Computed values

Q: What does vdW-DF-C09 give for Sc2TiZnN (space group P4/mmm) (-3% uniaxial strain along [001])?
A: The theoretical energy band gap is 0.00 eV.

Task: estimate the DD-r2SCANH result for GaAl3P2Sb2 (space group Cm, monoclinic) (+1% biaxial strain in the (001) plane).
Answer: theoretical energy band gap 1.08 eV

Task: estimate the RS-DDH result for C4H6Cl10Ge4 (space group P-1, triclinic).
Answer: theoretical energy band gap 6.95 eV

Q: What does HSE06 give for In2Al2BP5 (space group Cm) (-1.2% biaxial strain in the (010) plane)?
A: The theoretical energy band gap is 1.41 eV.

Q: What does PBEsol give for Ba2SbBr (space group R-3m)?
A: The theoretical energy band gap is 0.80 eV.

Task: estimate the r2SCAN result for NbW6Al (space group P4/mmm, tetragonal) (+1.6% biaxial strain in the (001) plane).
Answer: theoretical energy band gap 0.00 eV

Task: estimate the HSE06 result for AgCd2AlSe4 (space group Cm) (+1.5% uniaxial strain along [100]).
Answer: theoretical energy band gap 1.18 eV

Q: What does HSE06 give for RePd2Co (space group I4/mmm, tetragonal)?
A: The theoretical energy band gap is 0.00 eV.

Task: estimate the PBEsol result for Ru4Rh2NiAl7 (space group C2/m, monoclinic) (at 3 GPa).
Answer: theoretical energy band gap 0.00 eV

Task: estimate the r2SCAN result for PbTi2SnO6 (space group Amm2, orthorhombic) (-1.5% uniaxial strain along [100]).
Answer: theoretical energy band gap 1.60 eV

Q: What does mBEEF give for Ga4NP2As (space group Pmm2, orthorhombic)?
A: The theoretical energy band gap is 0.53 eV.

Task: estimate the GW (G0W0@HSE06) result for CaSnC2O6 (space group R-3, rhombohedral) (+1.5% biaxial strain in the (0001) plane).
Answer: theoretical energy band gap 6.09 eV

Experiment gives unstrained BeO (wurtzite, P63mc) a band gap of 10.6 eV.
Task: estimate the HSE06 result for BeO (space group P42/mnm) (+3% biaxial strain in the (100) plane, other dimensions held).
Answer: theoretical energy band gap 8.60 eV

Q: What does r2SCANh give for LiTcO4 (space group Cmcm, orthorhombic) (on the lattice of LiMnO4)?
A: The theoretical energy band gap is 4.25 eV.

Task: estimate the HSE06 result for Rb2CaBr4 (space group I4/mmm, tetragonal).
Answer: theoretical energy band gap 5.23 eV

Q: What does HSE06 give for Fe2I5Br (space group Cm, monoclinic) (on the lattice of Ir2I5Br)?
A: The theoretical energy band gap is 1.21 eV.